Simulation summary

| formula | symmetry | system | theory | remark | computed direct gap Eg,dir [eV] | measured |
|---|---|---|---|---|---|---|
| Cd2HgO4Zn | P3m1 | (11-20)-oriented surface, film thickness 5.2 Å | GGA-PBEsol | - | 1.137 | - |
| rhombohedral Sb2Se3 | R-3m | sheet, 1 layer | HSE06+D3(BJ) | - | 1.225 | bulk Sb2Se3 (orthorhombic, Pnma): smallest direct gap = 1.17 eV (298 K) |
| As4GaIn4P | Imm2 | (0 1 0)-oriented surface, film thickness 6.3 Å | GGA-PBEsol | doubtful: the gap is so narrow that the bands may be crossed or inverted | 0.586 | - |
| wurtzite cadmium telluride | - | (10-10)-oriented surface, film thickness 8.1 Å | HSE06@PBE | - | 2.011 | CdTe (P63mc): band gap = 1.47 eV (film, UV-Vis absorption) |
| cesium strontium chloride | Cmcm | (1 1 0)-oriented surface, film thickness 12.4 Å | HSE06@PBE | - | 6.072 | - |
| orthorhombic MgSiN2 | Pna21 | (100) surface, 13.3 Å film | revPBE | - | 2.345 | MgSiN2 (Pna21): smallest direct gap = 6.35 eV (film, optical transmittance) |
| hexagonal-diamond germanium | P63/mmc | (11-20)-oriented surface, 6.0 Å thick hydrogen-passivated film | PBEsol+D3(BJ) | - | 2.478 | - |
| Al2AsInP2 | P3m1 | (11-20)-oriented surface, film thickness 8.0 Å | HSEsol | - | 2.171 | - |